compound; space group; system; method; remark; result; experiment
strontium disilicide (SrSi2); R-3m; -; DFT (PBEsol); -; "average DOS within approximately ±0.2 eV of the Fermi level 0.227 states/eV per atom; average v_F 4.444 10⁵ m/s; G_Hill 43.01 GPa; Young's modulus (Voigt–Reuss–Hill average) 104.2 GPa; elastic constant C11 119.4 GPa; elastic constant C12 38.15 GPa"; -
CaMgO2; R-3m; -; DFT (PBEsol); -; calculated bandgap energy 4.37 eV; -
ordered Hf0.5Ti0.5N; P-6m2; -; MACE-MPA-0 (machine-learned potential); -; bulk modulus K 261 GPa; -
B2 cobalt aluminide; -; external pressure of 12 GPa; PET-OMAD-S (machine-learned potential); without LO-TO splitting; top zone-centre optical mode 375 cm-1; -
Pb2Se2TeZn; I4/mmm; -; PET-MAD-S 1.6 (machine-learned potential); -; wavenumber of the lowest-lying optical phonon at the Brillouin zone centre (negative if imaginary) -87.43 cm-1; -
niobium phosphide (NbP); I41md; -; DFT (PBEsol); -; "G_Hill 114.0 GPa; Young's modulus (Voigt–Reuss–Hill average) 288.0 GPa; elastic constant C11 347.4 GPa; elastic constant C12 168.1 GPa; elastic constant C13 136.1 GPa; elastic constant C33 274.3 GPa"; C11 350 GPa (tetragonal non-centrosymmetric, single crystal, 77 K, ultrasound pulse-echo), C33 280 GPa (tetragonal, 1.8 K, ultrasound pulse-echo with density)
BN; F-43m; -; GW (G0W0@PBE); -; calculated bandgap energy 6.05 eV; band gap 6.0 eV (cubic, uncertainty 0.5 eV, X-ray emission spectra)
wurtzite beryllia; P63mc; external pressure of 5 GPa; SCAN; -; calculated bandgap energy 8.84 eV; "BeO (P63mc) at ambient pressure: band gap 10.59 eV (ground-state structure, not zinc-blende; at Γ)"
Al2InN3; P-3m1; -; GW (G0W0@PBE); -; calculated bandgap energy 3.61 eV; -
Se2TlY; I4/mcm; -; PET-OMAD-S (machine-learned potential); -; wavenumber of the lowest-lying optical phonon at the Brillouin zone centre (negative if imaginary) 24.32 cm-1; -
B3 zinc(II) oxide; -; -; PET-OMAD-S (machine-learned potential); -; "Poisson's ratio (Voigt–Reuss–Hill average) 0.376; polycrystalline P-wave velocity 5.827 km s⁻¹; transverse acoustic velocity v_T in polycrystalline form 2.597 km s⁻¹; Debye temperature (elastic) 383.3 K"; "ZnO (P63mc): longitudinal speed of sound 5.96 km/s (Voigt-Reuss-Hill average of measured elastic constants), transverse speed of sound 2.86 km/s (298 K), Debye temperature 416 K; ZnO (wurtzite, P63mc): Poisson's ratio 0.353 (Voigt average from measured single-crystal stiffnesses)"
CaF2; Fm-3m; -; DFT (PBE); -; orientationally averaged effective hole mass (harmonic average) 2.041 m_0; -
Al2N3Sc; P3m1; fixed GaAl2N3 cell; DFT-LDA; -; calculated bandgap energy 2.80 eV; -
RhPtNiAl3; P4mm; -; SevenNet-l3i5 (machine-learned potential); -; "G_Hill 29.69 GPa; Young's modulus (Voigt–Reuss–Hill average) 84.51 GPa; elastic constant C11 196.4 GPa; elastic constant C12 182.1 GPa; elastic constant C13 176.3 GPa; elastic constant C33 190.3 GPa"; -
antifluorite rubidium selenide; Fm-3m; ε_biax = +1.2% in the (001) plane; DFT (PBEsol); -; calculated smallest direct gap 2.115 eV; -
rock-salt strontium selenide; -; -1.6% strain applied along the [110] axis; GW (G0W0@PBE); -; calculated smallest direct gap 4.001 eV; unstrained SrSe (NaCl structure, Fm-3m): smallest direct gap 4.47 eV (2 K, at X)